Simulation summary

We ran PBEsol+D3 on luzonite-type In0.25Ga0.75As and found that its Poisson's ratio from the Hill-averaged bulk and shear moduli is 0.274, its empirically estimated Vickers hardness is 5.641 GPa, its longitudinal sound velocity v_l (polycrystalline) is 4.709 km/s, its polycrystalline transverse sound velocity is 2.629 km/s and its Debye characteristic temperature from elastic data is 302.3 K.

We ran DFT (PBEsol) on cubic ZnIn2S4 (Fd-3m, no. 227) and found that its Poisson's ratio from the Hill-averaged bulk and shear moduli is 0.325, its longitudinal sound velocity v_l (polycrystalline) is 4.982 km/s, its polycrystalline transverse sound velocity is 2.535 km/s and its Debye characteristic temperature from elastic data is 305.8 K.

We ran r2SCAN meta-GGA on cubic GaSb and found that its Poisson's ratio from the Hill-averaged bulk and shear moduli is 0.246, its empirically estimated Vickers hardness is 4.815 GPa, its longitudinal sound velocity v_l (polycrystalline) is 4.146 km/s, its polycrystalline transverse sound velocity is 2.407 km/s and its Debye characteristic temperature from elastic data is 259.1 K. In the lab, it shows a Poisson's ratio of 0.3 (sphalerite), a Knoop hardness of 448 kgf/mm² (zincblende, 300 K), a longitudinal speed of sound of 4.26 km/s (298 K), a transverse speed of sound of 2.52 km/s and a Debye temperature of 269 K (from the low-temperature elastic constants, on a single crystal).

We ran DFT (PBE) on the lithium arsenide Li3As (Fm-3m, no. 225) and found that its Poisson's ratio from the Hill-averaged bulk and shear moduli is 0.176, its longitudinal sound velocity v_l (polycrystalline) is 5.460 km/s, its polycrystalline transverse sound velocity is 3.425 km/s and its Debye characteristic temperature from elastic data is 461.4 K.

We ran DFT (PBEsol) on AlSb (F-43m) and found that its Poisson's ratio from the Hill-averaged bulk and shear moduli is 0.270, its empirically estimated Vickers hardness is 4.459 GPa, its longitudinal sound velocity v_l (polycrystalline) is 4.738 km/s, its polycrystalline transverse sound velocity is 2.661 km/s and its Debye characteristic temperature from elastic data is 284.9 K. When AlSb (F-43m) is measured, the Poisson's ratio is 0.26 (polycrystal, 298 K), the Knoop hardness is 4 GPa, the longitudinal speed of sound is 4.91 km/s, the transverse speed of sound is 2.84 km/s and the Debye temperature is 292 K (referred to 0 K).

When half-Heusler YNiBi is calculated with r2SCAN meta-GGA, the Poisson's ratio from the Hill-averaged bulk and shear moduli is 0.242, the longitudinal sound velocity v_l (polycrystalline) is 4.254 km/s, the polycrystalline transverse sound velocity is 2.480 km/s and the Debye characteristic temperature from elastic data is 290.4 K.

When ordered Sn0.5Si0.5O2 (F-43m, no. 216) is calculated with DFT (PBEsol), the Poisson's ratio from the Hill-averaged bulk and shear moduli is 0.407, the longitudinal sound velocity v_l (polycrystalline) is 7.381 km/s, the polycrystalline transverse sound velocity is 2.926 km/s and the Debye characteristic temperature from elastic data is 350.1 K.

We ran DFT (PBEsol) on the Li-In-Mg compound Li2InMg (Fm-3m, no. 225) (at 2 GPa) and found that its Poisson's ratio from the Hill-averaged bulk and shear moduli is 0.225, its longitudinal sound velocity v_l (polycrystalline) is 4.634 km/s, its polycrystalline transverse sound velocity is 2.761 km/s and its Debye characteristic temperature from elastic data is 352.3 K.

We ran DFT (PBEsol) on Ba3GeSe4 (Pm-3m) and found that its Poisson's ratio from the Hill-averaged bulk and shear moduli is 0.282, its longitudinal sound velocity v_l (polycrystalline) is 3.773 km/s, its polycrystalline transverse sound velocity is 2.079 km/s and its Debye characteristic temperature from elastic data is 216.0 K.

We ran DFT (PBEsol) on ordered Ba0.5Sr0.5TiO3 (Fm-3m, no. 225) and found that its Poisson's ratio from the Hill-averaged bulk and shear moduli is 0.236, its longitudinal sound velocity v_l (polycrystalline) is 7.727 km/s, its polycrystalline transverse sound velocity is 4.542 km/s and its Debye characteristic temperature from elastic data is 651.8 K.

We ran DFT-LDA on rock-salt ScN (Fm-3m) and found that its Poisson's ratio from the Hill-averaged bulk and shear moduli is 0.190, its longitudinal sound velocity v_l (polycrystalline) is 9.999 km/s, its polycrystalline transverse sound velocity is 6.184 km/s and its Debye characteristic temperature from elastic data is 916.5 K. Measurements on it find a Debye temperature of 721 K.

We ran DFT (PBEsol) on ordered CdSe0.25S0.75 (P-43m, no. 215) and found that its Poisson's ratio from the Hill-averaged bulk and shear moduli is 0.370, its longitudinal sound velocity v_l (polycrystalline) is 4.011 km/s, its polycrystalline transverse sound velocity is 1.823 km/s and its Debye characteristic temperature from elastic data is 207.6 K.

When half-Heusler ZrPdSn is calculated with revPBE, the Poisson's ratio from the Hill-averaged bulk and shear moduli is 0.294, the longitudinal sound velocity v_l (polycrystalline) is 4.837 km/s, the polycrystalline transverse sound velocity is 2.612 km/s and the Debye characteristic temperature from elastic data is 309.5 K.

We ran DFT (PBEsol) on Rb2SbNbO6 (Fm-3m, no. 225) and found that its Poisson's ratio from the Hill-averaged bulk and shear moduli is 0.214, its longitudinal sound velocity v_l (polycrystalline) is 7.405 km/s, its polycrystalline transverse sound velocity is 4.466 km/s and its Debye characteristic temperature from elastic data is 625.0 K.

We ran DFT (PBEsol) on zinc-blende BeS (F-43m, no. 216) and found that its Poisson's ratio from the Hill-averaged bulk and shear moduli is 0.222, its longitudinal sound velocity v_l (polycrystalline) is 8.771 km/s, its polycrystalline transverse sound velocity is 5.241 km/s and its Debye characteristic temperature from elastic data is 713.5 K.

When cubic PbTiO3 (Pm-3m, no. 221) is calculated with DFT-LDA, the Poisson's ratio from the Hill-averaged bulk and shear moduli is 0.281, the longitudinal sound velocity v_l (polycrystalline) is 6.352 km/s, the polycrystalline transverse sound velocity is 3.506 km/s and the Debye characteristic temperature from elastic data is 511.4 K. Measurements on PbTiO3 (tetragonal perovskite, P4mm) find a Poisson's ratio of 0.2. Measurements on PbTiO3 (P4mm) find a Debye temperature of 337 K (polycrystal, calorimetric, specific heat).